C5H6O2 [P2_1/c], external pressure of 4.5 GPa | r²SCAN+D3(BJ) | lattice constant a 8.327 Å | lattice constant b 10.27 Å | lattice constant c 10.59 Å | density 1.768 g/cm³ | mean distance to the nearest neighbour 1.115 Å | shortest distance from C to its first shell of neighbours 1.076 Å [experiment: C5H6O2 (P21/c): a = 9.1 Å (single crystal, 163 K, single-crystal X-ray diffraction, on the paper's own axes)]
LaSmRh4Si4 [Cmmm] | DFT (PBEsol) | lattice constant a 5.759 Å | lattice constant b 10.16 Å | lattice constant c 5.758 Å | density 8.018 g/cm³ | mean distance to the nearest neighbour 2.542 Å | shortest distance from Rh to its first shell of neighbours 2.389 Å